Task: estimate the PW91 result for a neutral Sc vacancy (VSc) (3-fold site) in Sc$_2$CSe (space group R3m, rhombohedral) (28-atom supercell, referenced to the pure elements) (remark: doubtful: it includes the strain energy of another functional's geometry).
Answer: formation energy 1.22 eV

Q: What does r²SCAN give for a (100) slab of GaNi$_2$CeAs (space group I4mm, tetragonal) (slab thickness = 6.1 Å)?
A: The work function is 3.91 eV.

Q: What does LDA (VWN) give for the (001) surface of rock-salt TiN (space group Fm-3m) (12.7 Å film)?
A: The density of states within about 0.2 eV of the Fermi level is 0.372 states/eV per atom.

Task: estimate the LDA result for a (11$\bar{2}$0) slab of CdY$_4$As$_4$S (space group R3m, rhombohedral) (slab thickness = 4.5 Å).
Answer: ionization potential 4.94 eV

Task: estimate the optB86b-vdW result for the (110) surface of LiIn (space group Pm-3m) (14.2 Å film).
Answer: work function 3.60 eV

Q: What does GGA-PBE give for a neutral Be vacancy (VBe) in NiBe$_4$Si (space group F$\bar{4}$3m, cubic) (periodic cell with 24 atoms) (remark: doubtful)?
A: The density of states within about 0.4 eV of the Fermi level is 0.255 states/eV per atom.

Q: What does SevenNet-l3i5 (machine-learned potential) give for Al$_6$Ca$_3$SrO$_{13}$ (space group R3m, rhombohedral)?
A: The shear modulus (Hill average) is 32.54 GPa, the Young's modulus (Hill average) is 86.85 GPa, the highest zone-centre vibration of the computed cell is 840.0 cm⁻¹ and the energy of mixing from Ca4Al6O13 and Sr4Al6O13 in the I-43m structure is 3.059 meV/atom.

Q: What does optB88-vdW give for a neutral Ta-on-Mo antisite (TaMo) (site 1 of 2) in Mo$_2$WTaS$_8$ (space group P3m1, trigonal) (periodic cell with 36 atoms)?
A: The density of states within about 0.4 eV of the Fermi level is 0.288 states/eV per atom.

Task: estimate the PBE0 result for a neutral S vacancy (VS) in ordered W$_{0.5}$Mo$_{0.5}$S$_{0.5}$Se$_{1.5}$ (space group P3m1, trigonal) (periodic cell with 24 atoms).
Answer: calculated widest gap near the Fermi level 1.067 eV and calculated gap between filled and empty levels 1.067 eV

As measured, undoped TiO2 (phase not stated) has a band gap of 3.2 eV.
Task: estimate the B3LYP result for H replacing O (HO) (site 3 of 3) in TiO$_2$ (titania) (space group C222$_1$, orthorhombic) (on 1 of 24 sublattice sites).
Answer: calculated widest gap near the Fermi level 4.027 eV, calculated gap between filled and empty levels 0.916 eV, net spin moment of the cell 1 μB and largest spin moment on one atom 0.196 μB

Task: estimate the optB88-vdW result for I replacing Se (ISe) (site 1 of 3) in WNbSSe$_3$ (space group P3m1, trigonal) (on 1 of 12 sublattice sites).
Answer: density of states within about 0.4 eV of the Fermi level 0.312 states/eV per atom

Q: What does SevenNet-l3i5 (machine-learned potential) give for a (110) slab of CaHF (calcium fluoride hydride) (space group F$\bar{4}$3m, cubic) (slab thickness = 7.7 Å)?
A: The surface energy is 0.48 J/m².

When Si0.5Ge0.5 (alloy, amorphous) is measured, the optical gap is 1.45 eV (film, hydrogenated a-Si,Ge:H, about 50 at.% Ge, glow discharge, Tauc plot).
Q: What does GGA-PBEsol give for a neutral native Si interstitial (Si$_{i}$) in ordered Si$_{0.5}$Ge$_{0.5}$ (space group R$\bar{3}$m, rhombohedral) (periodic cell with 64 atoms)?
A: The calculated widest gap near the Fermi level is 0.219 eV and the calculated gap between filled and empty levels is 0.000 eV.

Task: estimate the LDA result for a (11$\bar{2}$0) slab of ordered Cd$_{0.5}$Hg$_{0.5}$Se (space group P3m1, trigonal) (slab thickness = 6.5 Å).
Answer: electron affinity 4.54 eV

Task: estimate the LDA result for 1T-TiSe2 (space group P-3m1).
Answer: formation energy -1.16 eV per atom

Q: What does GGA-PBEsol give for the (010) surface of HfZrTiN3 (space group Imm2) (9.0 Å film)?
A: The work function is 2.48 eV.

Q: What does rev-vdW-DF2 give for ordered Hf$_{0.5}$Ti$_{0.5}$S$_{0.5}$Se$_{1.5}$ (space group C2/m, monoclinic)?
A: The formation energy is -1.33 eV per atom.

Task: estimate the MACE-MPA-0 (machine-learned potential) result for C replacing N (CN) (next to 6 Sc) in ordered Sc$_{0.75}$In$_{0.25}$N (space group P4/mmm, tetragonal) (on 1 of 16 sublattice sites).
Answer: substitution energy 3.36 eV

Experimentally, V2O3 (R-3c) has a formation enthalpy of -1213 kJ/mol (298 K).
Task: estimate the GGA-PBE result for karelianite (vanadium trioxide).
Answer: formation energy -2.29 eV per atom

Q: What does r²SCAN give for the (110) surface of Rb2ClBr (space group P4/mmm) (11.6 Å film)?
A: The electron affinity is 1.00 eV.

Experimentally, bulk ZrO2 (monoclinic, P21/c) has a smallest direct gap of 5.3 eV (electron energy loss spectroscopy).
Task: estimate the GGA-PBE result for the (010) surface of ZrO2 (space group Pca21) (15.3 Å film).
Answer: calculated smallest direct gap 3.375 eV

Task: estimate the GGA-PBEsol result for a (010) slab of AuLa (space group Cmcm, orthorhombic) (slab thickness = 17.0 Å).
Answer: density of states within about 0.2 eV of the Fermi level 0.925 states/eV per atom

Task: estimate the LDA result for the (001) surface of MoSi2-type Au2Al (space group I4/mmm) (17.4 Å film).
Answer: work function 5.23 eV

In the lab, InSb (zincblende, F-43m) shows a band gap of 0.18 eV (298 K).
Q: What does rev-vdW-DF2 give for wurtzite indium(III) antimonide?
A: The calculated band gap is 0.00 eV.

Task: estimate the PBE+D3(BJ) result for a neutral Ga-on-As antisite (GaAs) in Ga$_2$NAs (space group P$\bar{4}$m2, tetragonal) (periodic cell with 32 atoms) (remark: doubtful: the moment doesn't fit the electron count, so bands are partly filled on this k-mesh).
Answer: net spin moment of the cell 0.649 μB and largest spin moment on one atom 0.192 μB

Q: What does MACE-MPA-0 (machine-learned potential) give for the (010) surface of Fe3Co2Ni (space group Cmmm) (11.7 Å film)?
A: The surface energy is 2.35 J/m².

In the lab, In (I4/mmm) shows a mean surface energy of 0.63 J/m² (generally measured just below the melting point).
Task: estimate the r²SCAN result for the (110) surface of In (space group I4/mmm) (14.6 Å film).
Answer: surface energy 0.36 J/m²

Q: What does SCAN give for YIn2AlO6 (space group R3) (remark: doubtful: it includes the strain energy of another functional's geometry)?
A: The energy of mixing from Y3AlO6 and In3AlO6 in the R3 structure is 14.05 meV/atom.

Q: What does optB88-vdW give for a neutral B vacancy (VB) (site 4 of 4) in Re$_3$WB$_8$ (space group Cm, monoclinic) (24-atom supercell, referenced to the pure elements) (remark: doubtful: it includes the strain energy of another functional's geometry)?
A: The formation energy is 2.97 eV.

Experiment gives bulk Ta2O5 (Amm2) a band gap of 4.0 eV (powder, diffuse reflectance).
Task: estimate the HSE06@PBE result for a (110) slab of Ta$_2$O$_5$ (tantalum(V) oxide) (space group Cmmm, orthorhombic) (slab thickness = 11.1 Å).
Answer: calculated smallest direct gap 4.668 eV

Task: estimate the SCAN result for Ag replacing Au (AgAu) in AlGaAu (space group I$\bar{4}$m2, tetragonal) (25% Ag doping, +4.5% biaxial strain in the (001) plane).
Answer: density of states within about 0.4 eV of the Fermi level 0.287 states/eV per atom

Task: estimate the PBEsol+D3 result for a neutral As vacancy (next to 3 Al and 1 Ga) in GaAl2As3 (space group P3m1) (24-atom cell, from the pure elements) (remark: doubtful: it includes the strain energy of another functional's geometry).
Answer: formation energy 3.79 eV